WC gives Sn2HfRuO6 (Fm-3m) a N(E) within ~0.2 eV of E_F of 0.306 states/eV per atom, a spin polarisation near the Fermi level of -75.84 % and a maximum atom-resolved spin moment of 1.187 μ_B. PBE predicts that InScAl2N4 (P3m1) has a static k value of 11.4. HSE06@PBE predicts that HfGeZr₂O₈ (P1) (+0.75% [100] uniaxial strain) has a calculated band-gap energy of 5.75 eV. MACE-MPA-0+D3(BJ) (machine-learned potential) gives Mg₂AsCl (P3m1) (remark: without LO-TO splitting) a highest optical phonon frequency at Γ of 322 cm-1. r2SCAN predicts that a 2D sheet of SnS (tin monosulfide) (isotropic in-plane strain of +0.75%) (remark: doubtful: it relaxed to a cell whose proportions differ from the given one's by over 8%) has a VBM depth below vacuum of 5.06 eV. rigid-ion Morse (force field) predicts that MgZn2O3 (Cm) (-0.75% biaxial strain in the (001) plane) has an E(ε) − E(0) of 0.679 meV atom⁻¹ and an average in-plane stress (σ_xx + σ_yy)/2 (tensile > 0) of -1.230 GPa. PBE predicts that InAlSc₄N₆ (C2/m) has a calculated minimum vertical band gap of 1.684 eV. PBEsol predicts that Cr₃Nb₂Ti₃N₈ (Pm) has a N(E) within ~0.4 eV of E_F of 0.450 states/eV per atom, a spin polarisation near the Fermi level of 2.86 % and a maximum atom-resolved spin moment of 1.829 μ_B. AM05 predicts that dolomite (MgCaC₂O₆) (remark: doubtful: it includes the strain energy of another functional's geometry) has a formation energy from the elements of -2.16 eV/atom. Experimentally, it has a formation enthalpy of -2.413 eV/atom (dolomite, 298 K). PBEsol gives Pb₂ScNbO₆ (lead scandium niobate) (Amm2) (+1% [100] uniaxial strain) a lattice parameter a of 8.113 Å, a b of 5.776 Å, a c-axis lattice parameter of 5.875 Å, a D_calc of 7.821 g cm⁻³, a ⟨d_NN⟩ of 2.032 Å and a distance from niobium to the closest atom in its first coordination shell of 1.865 Å. vdW-DF gives ReMo₃S₈ (Imm2) a formation energy from the elements of -0.88 eV/atom. LDA predicts that Mn5Co3N2 (Pmm2) (remark: doubtful) has a lattice parameter a of 3.637 Å, a b of 5.165 Å, a c-axis lattice parameter of 5.169 Å, a D_calc of 8.199 g cm⁻³, a ⟨d_NN⟩ of 1.960 Å and a distance from nitrogen to the closest atom in its first coordination shell of 1.810 Å. PBEsol predicts that LaNi2Sn2 (I4/mmm) has a mean atomic volume of 20.3 Å³ per atom. PET-OMat-S (machine-learned potential) predicts that MoTiN₂ (P6̄) (ε_biax = +1.6% in the (0001) plane) has an E(ε) − E(0) of 9.391 meV atom⁻¹ and an average in-plane stress (σ_xx + σ_yy)/2 (tensile > 0) of 8.562 GPa. PBE predicts that Ti₂Si₃C₅ (R3m) (under biaxial strain of +3% in the (0001) plane, other dimensions fixed) (remark: doubtful) has an electron effective mass of 0.98 m₀. PBEsol predicts that KO (potassium peroxide) (P6̄2m) (remark: without LO-TO splitting) has a highest optical phonon frequency at Γ of 865 cm-1. As measured, KO (Cmce) has a highest zone-centre phonon of 762 cm⁻¹ (powder, Raman). PBEsol gives In₃P₂Sb (P3m1) (under biaxial strain of +2% in the (0001) plane, other dimensions fixed) a ⟨d_NN⟩ of 2.606 Å, a distance from phosphorus to the closest atom in its first coordination shell of 2.551 Å and a maximum distance from P to its first-shell neighbors of 2.639 Å. r2SCAN predicts that Sr₂TlAsCl₂ (P6̄m2) (lattice parameters set to KSr₂AsCl₂ values) has a N(E) within ~0.2 eV of E_F of 0.458 states/eV per atom. MACE-MPA-0 (machine-learned potential) gives Li2CrO4 (Cmcm) a frequency of the lowest Γ-point optical mode (negative values denote imaginary frequencies) of 85.18 cm-1. optB88-vdW predicts that VTiHfN₃ (I4mm) (ε_biax = -1% in the (001) plane) has a N(E) within ~0.2 eV of E_F of 0.477 states/eV per atom. PET-OMAD-S (machine-learned potential) predicts that Na2Ca3Te4 (P-43m) has a mean atomic volume of 40.6 Å³ per atom. PBE gives CdMgSSe (Pmm2) a mean atomic volume of 26.3 Å³ per atom. PET-MAD-S 1.6 (machine-learned potential) predicts that GaMg₃P (Pm3̄m) has a frequency of the lowest Γ-point optical mode (negative values denote imaginary frequencies) of -95.98 cm-1. PBE+U gives CoAgNaO₂ (C2/m) a lattice parameter a of 13.11 Å, a b of 3.274 Å, a c-axis lattice parameter of 8.376 Å and a cell angle beta (conventional cell) of 128.0 degrees.